## Zn₅HgCdTe₇ (space group R3m, #160), neutral Cd_Zn defect (site 5 of 5), supercell size: 42 atoms
HISS results
calculated largest gap near EF: 1.669 eV
calculated energy gap between occupied and unoccupied states: 1.669 eV

## palmierite-type Ba3Nb2O8 (space group R-3m), Hf substituting for Ba (4-fold site), 1 in 6
N12-SX results
calculated largest gap near EF: 3.667 eV
calculated energy gap between occupied and unoccupied states: 0.621 eV
total spin moment per cell: 2 μ_B
largest local magnetic moment (spin contribution): 1.318 μ_B

## K4H3F (space group I4/mmm), neutral H vacancy (site 2 of 2), 32-atom cell
RS-DDH results
calculated largest gap near EF: 2.900 eV
calculated energy gap between occupied and unoccupied states: 2.438 eV
total spin moment per cell: 1 μ_B
largest local magnetic moment (spin contribution): 0.015 μ_B

## Zn₆SSe₂Te₃ (space group P3m1, #156)
MS1 results
calculated largest gap near EF: 0.772 eV
calculated energy gap between occupied and unoccupied states: 0.772 eV

## WGaInO₆ (space group P4̄2₁m, #113)
HISS results
calculated largest gap near EF: 3.745 eV
calculated energy gap between occupied and unoccupied states: 3.745 eV

## HfTe5, neutral Te vacancy (site 2 of 5) in a sheet, 30-atom cell
HISS results
calculated largest gap near EF: 0.683 eV
calculated energy gap between occupied and unoccupied states: 0.683 eV

## Ga₂InP₃ (space group Pm, #6)
DFT (r2SCAN) results
calculated largest gap near EF: 1.500 eV
calculated energy gap between occupied and unoccupied states: 1.500 eV

## AgLaSrSe₃ (space group C2/m, #12)
hybrid DFT (HSE06) results
calculated largest gap near EF: 1.737 eV
calculated energy gap between occupied and unoccupied states: 1.737 eV

## ordered BeSe₀.₅Te₀.₅ (space group I4̄2d, #122), S_Se defect, substitution level 1/16
DFT-PBEsol results
calculated largest gap near EF: 2.028 eV
calculated energy gap between occupied and unoccupied states: 2.028 eV

## Pb2SeTe (space group R3m), P substituting for Se, 1 in 7
DFT (LDA) results
calculated largest gap near EF: 0.778 eV
calculated energy gap between occupied and unoccupied states: 0.000 eV
measured: undoped PbSe0.5Te0.5 (alloy, Fm-3m): band gap 0.3 eV (300 K, optical gap)

## PbBPO₅ (space group P3₁21, #152)
hybrid DFT (HSE06) results
calculated largest gap near EF: 6.060 eV
calculated energy gap between occupied and unoccupied states: 6.060 eV

## GaCdCuS₃ (space group Cm, #8)
hybrid DFT (HSE06) results
calculated largest gap near EF: 1.414 eV
calculated energy gap between occupied and unoccupied states: 1.414 eV

## PbSe₂ (space group I4/mcm, #140), Mn_Pb defect, substitution level 1/8
PBEsol0 results
calculated largest gap near EF: 1.106 eV
calculated energy gap between occupied and unoccupied states: 1.106 eV
total spin moment per cell: 5 μ_B
largest local magnetic moment (spin contribution): 4.547 μ_B

## NiMg₅O₆ (space group C2/m, #12)
PBEsol+SOC results
calculated largest gap near EF: 1.423 eV
calculated energy gap between occupied and unoccupied states: 1.423 eV

## SnSr₂O₄ (space group P4₂/ncm, #138)
GAM results
calculated largest gap near EF: 3.051 eV
calculated energy gap between occupied and unoccupied states: 3.051 eV
measured: SnSr2O4 (Cmce): optical gap 4.6 eV (roughly, at an unstated temperature, by optical absorption)

## KHS (space group R3m), Rb substituting for K, 1 in 12
hybrid DFT (HSE06) results
calculated largest gap near EF: 4.484 eV
calculated energy gap between occupied and unoccupied states: 4.484 eV

## ordered AlAs₀.₄Sb₀.₆ (space group Cm, #8), Bi_Sb defect (site 2 of 2), substitution level 1/9
CAM-B3LYP results
calculated largest gap near EF: 3.926 eV
calculated energy gap between occupied and unoccupied states: 3.926 eV

## Cd7ZnS2Se6 (space group Pm), neutral S vacancy (next to 4 Cd), 32-atom cell
r²SCAN0+SOC results
calculated largest gap near EF: 2.687 eV
calculated energy gap between occupied and unoccupied states: 2.687 eV

## tetragonal TiSrO₃ (space group I4/mcm, #140)
PBE0 results
calculated largest gap near EF: 4.133 eV
calculated energy gap between occupied and unoccupied states: 4.133 eV
measured: band gap 3.22 eV (perovskite, single crystal, 8 K, photoluminescence)

## Zn₆BeS₄Te₃ (space group Cm, #8), neutral V_Te defect (next to 2 Be and 2 Zn), supercell size: 28 atoms
PBE0-1/3 results
calculated largest gap near EF: 2.898 eV
calculated energy gap between occupied and unoccupied states: 2.898 eV

## In3GaP2Sb2 (space group P3m1)
PBE0 results
calculated largest gap near EF: 0.641 eV
calculated energy gap between occupied and unoccupied states: 0.641 eV

## zinc-blende MgSe (space group F-43m), Rh substituting for Mg, 1 in 27
PBEsol+SOC results
calculated largest gap near EF: 0.629 eV
calculated energy gap between occupied and unoccupied states: 0.530 eV
measured: undoped MgSe (zinc blende, F-43m): band gap 4.05 eV (300 K)

## MnS₂O₆F₂ (space group P3̄, #147)
DD-r²SCANH results
calculated largest gap near EF: 9.080 eV
calculated energy gap between occupied and unoccupied states: 9.080 eV
largest local magnetic moment (spin contribution): 4.680 μ_B

## trirutile Ta₂NiO₆, Sc_Ta defect, substitution level 1/8
DD-RSH-CAM results
calculated largest gap near EF: 2.543 eV
calculated energy gap between occupied and unoccupied states: 1.979 eV
total spin moment per cell: 6 μ_B
largest local magnetic moment (spin contribution): 1.845 μ_B